Simulation summary

Q: What does PBE+D3(BJ) give for InGaSeTe in P-6m2 (+3.6% uniaxial strain along [11-20]) (remark: without LO-TO splitting)?
A: The ω_max(Γ) is 270 cm⁻¹.

Task: estimate the HSE06@PBE result for a freestanding sheet of SnSSe.
Answer: electron affinity χ 5.18 eV

Q: What does DFT-r2SCAN give for Rb3Ni2F7 in I4/mmm?
A: The maximum site-projected spin moment is 1.740 μB.

Task: estimate the GFN1-xTB (tight binding) result for ordered Sn0.25Ge0.625Si0.125 in P3m1, #156 (+2.4% shear strain between [0001] and [11-20]).
Answer: E(ε) − E(0) 0.988 meV atom⁻¹ and shearing stress (τ) 0.508 GPa

Task: estimate the DFT-HSE06 result for Cd4S2SeTe in P3m1, #156.
Answer: computed band-gap energy 0.77 eV

Q: What does PET-OMat-S (machine-learned potential) give for Pb6SeS2Te3 in P31m?
A: The enthalpy of formation is -0.36 eV/atom.

Task: estimate the PBE+U result for Ca2FePO6 in Cmc21, #36.
Answer: average volume per atom 13.2 Å³ per atom

In experiments on GeO2 (α, tetragonal, P42/mnm), the density is 6.239 g/cm³ (293 K).
Task: estimate the DFT-PBEsol result for GeO2 in P213.
Answer: theoretical density 3.584 g cm⁻³, mean nearest-neighbour distance 1.754 Å, unit-cell parameter a 7.292 Å and average of the 4 shortest interatomic distances from the Ge site 1.762 Å

Q: What does DFT-PBE give for a freestanding sheet of NbSSe (-1.5% uniaxial strain in its plane, at right angles to a shortest lattice vector)?
A: The electronic DOS in a window of about ±0.2 eV centered on the Fermi energy is 0.921 states/eV per atom, the E(ε) − E(0) is 1.832 meV atom⁻¹ and the uniaxial stress (tension positive) is -1.245 N/m.

When unstrained K2PtBr4 (P4/mmm) is measured, a = 7.35, c = 4.326 Å (cell quoted from ICSD 6063).
Q: What does DFT-PBE give for K2PtBr4 in P4/mmm (+2.4% biaxial strain in the (001) plane)?
A: The unit-cell parameter a is 7.679 Å, the c-axis lattice parameter is 4.426 Å, the theoretical density is 3.772 g cm⁻³, the mean nearest-neighbour distance is 2.767 Å, the d_min(Br–first shell) is 2.469 Å and the first-shell Br bond distance (max.) is 2.469 Å.

Q: What does HSE06@PBE give for MgS in P3m1, #156 (+2% biaxial strain in the (0001) plane, other dimensions held)?
A: The computed smallest direct gap is 4.075 eV.

Task: estimate the PBE+D3(BJ) result for HfSn2S6 in C2/m (at 6 GPa).
Answer: average volume per atom 19.8 Å³ per atom

Q: What does SevenNet-l3i5 (machine-learned potential) give for TaSiC2 in P3m1, #156?
A: The wavenumber of the lowest-lying optical phonon at the Brillouin zone centre (negative if imaginary) is 58.71 cm⁻¹.

Task: estimate the DFT-PBE result for V5NbC3N3 in P3m1, #156.
Answer: enthalpy of formation -0.75 eV/atom

Task: estimate the SevenNet-l3i5 (machine-learned potential) result for NbMoN in P3m1.
Answer: bulk elastic modulus 218 GPa

Q: What does DFT-PBEsol give for K2GaBO4 in F-43m (remark: without LO-TO splitting)?
A: The ω_max(Γ) is 1021 cm⁻¹.

Q: What does rSCAN give for LuVS4 in I41/amd, #141?
A: The harmonic average of the effective mass of holes over crystal directions is 1.124 m0.

Task: estimate the PW91 result for TaMoN2 in P-6, #174.
Answer: enthalpy of formation -0.90 eV/atom

Q: What does DFT-HSE06 give for OsSbSe in P21/c, #14 (+2.4% biaxial strain in the (001) plane, other dimensions held)?
A: The computed smallest direct gap is 1.915 eV.

Q: What does DFT (LDA) give for Cs2MnTe2 in Ibam, #72 (-3% uniaxial strain along [010])?
A: The maximum site-projected spin moment is 4.680 μB.

Task: estimate the DFT-HSE06 result for a freestanding sheet of Sn6MgZnO8 (+1% biaxial strain in its plane) (remark: doubtful).
Answer: electron affinity χ 1.88 eV

Q: What does BLYP give for FePtPd6 in P4/mmm, #123?
A: The electronic DOS in a window of about ±0.2 eV centered on the Fermi energy is 1.078 states/eV per atom, the near-E_F spin polarization is -29.32 % and the maximum site-projected spin moment is 3.220 μB.

Q: What does DFT-r2SCAN give for KAu3S2 in C2/m, #12 (+1.5% uniaxial strain along [001])?
A: The electron effective mass m* is 0.38 m0.

Q: What does DFT-PBE give for SiWN2 in P3m1, #156?
A: The average volume per atom is 10.6 Å³ per atom.

Task: estimate the MACE-MPA-0 (machine-learned potential) result for Cu3Au-type TaIr3.
Answer: bulk elastic modulus 392 GPa

Task: estimate the DFT (LDA) result for MgZnSc4Se8 in F-43m, #216 (-3% biaxial strain in the (001) plane).
Answer: computed band-gap energy 0.24 eV

Task: estimate the DFT-PBEsol result for GaAlAsSb in Pmm2, #25 (on the lattice of GaAlPSb) (remark: doubtful: the gap is so narrow that the bands may be inverted).
Answer: harmonic average of the effective mass of holes over crystal directions 0.131 m0

When unstrained GaAs (F-43m) is measured, the electron mass is 0.068 m_e (Γ valley).
Task: estimate the DFT-PBEsol result for ZB GaAs (-2% biaxial strain in the (001) plane).
Answer: electron effective mass m* 0.03 m0

Q: What does GLLB-SC give for MgZnSSe in P3m1, #156 (at 6 GPa)?
A: The computed band-gap energy is 3.77 eV.

Experimentally, GeBi4Te7 (P-3m1) has a band gap of 0.22 eV (0 K).
Task: estimate the HSE06@PBE result for GeBi4Te7 in P-3m1.
Answer: computed band-gap energy 0.65 eV

Task: estimate the PBEsol+D3(BJ) result for β-Ge3N4 (started as P63/m).
Answer: computed band-gap energy 1.86 eV

Experimentally, unstrained Cu3TeS3Cl (R3m) has a = 7.35, c = 10.387 Å (diffraction).
Q: What does DFT-PBEsol give for Cu3TeS3Cl in R3m (+3% biaxial strain in the (0001) plane)?
A: The unit-cell parameter a is 7.497 Å, the c-axis lattice parameter is 9.924 Å, the theoretical density is 4.639 g cm⁻³, the mean nearest-neighbour distance is 2.312 Å, the d_min(Cl–first shell) is 2.459 Å and the first-shell Cl bond distance (max.) is 2.459 Å.